r2SCAN predicts that PbO (P63/mmc, #194) has a net moment of 0.00 μB/atom.

r2SCAN+rVV10 predicts that Lu2AsO4(N3) (P-1, #2) has an energy of formation of -2.07 eV/atom.

r2SCAN predicts that ScAcO3 (Imma) has a net moment of 0.00 μB/atom.

r2SCAN+D4, averaged at 300 K gives RhTe6I3 (R-3c, #167) a mean hole mass of 0.57 mₑ.

In the lab, NbC (Fm-3m) shows an electron–phonon coupling constant of 0.72. linear response in r2SCAN predicts that rock-salt NbC (Fm-3m, #225) has an electron-phonon coupling λ of 1.00.

r2SCAN+rVV10 predicts that Ca2PtCuP2 (P-6m2, #187) has a volume of 19.0 Å³/atom.

r2SCAN, from the Fermi surface gives LaNiAsO (P4/nmm) a mean plasma frequency of 3.84 eV.

In the lab, TeO2 (P43212) shows a highest zone-centre phonon of 786 cm⁻¹ (single crystal, 85 K, Raman scattering). r2SCAN+rVV10, harmonic gives TeO2 (P212121, #19) a lowest optical phonon at Γ (negative if imaginary) by r2SCAN of 56 cm⁻¹, a highest phonon at Γ without the LO shift by r2SCAN of 812 cm⁻¹, a top of the phonon spectrum by r2SCAN of 818 cm⁻¹, a mean phonon frequency by r2SCAN of 336 cm⁻¹, a ratio of the lowest phonon gap's upper edge to its lower (1 if there is no gap) by r2SCAN of 1.15 and a zero-point energy by r2SCAN of 62.5 meV per atom.

r2SCAN gives pyrochlore Y2Ge2O7 (Fd-3m) (temperature: 300, grain: 20) a lattice thermal conductivity in its best direction at 300 K by the Boltzmann equation in r2SCAN of 7.63 W/(m K), a mean lattice thermal conductivity with one isotope of each element at 300 K by the Boltzmann equation in r2SCAN of 7.66 W/(m K), a share of the heat-carrying phonons' scattering that is by four-phonon collisions at 300 K by the Boltzmann equation in r2SCAN of 7 % and a free path beyond which half of the heat is carried at 300 K by the Boltzmann equation in r2SCAN of 63.9 nm.

r2SCAN predicts that NaCuO (I4/mmm, #139) has a calculated band gap of 1.67 eV.

r2SCAN+rVV10 with independent particles and HSE06's gap, at long wavelengths gives Al4Si4C7 (R-3m, #166) a long-wave birefringence by independent particles of 0.143 and a long-wave refractive index by independent particles of 2.57.

r2SCAN gives Cs3Pb2F7 (Cmc21, #36) a largest coupling of a longitudinal thickness vibration of 5.2 %, a largest longitudinal piezoelectric strain coefficient of 30.4 pC/N, a largest longitudinal piezoelectric stress coefficient of 0.49 C/m², a largest transverse coefficient e31,f of a clamped film of 0.57 C/m², a largest longitudinal piezoelectric voltage coefficient of 225.0 mV m/N and a largest harvesting figure e31,f²/ε of 2.8 GPa.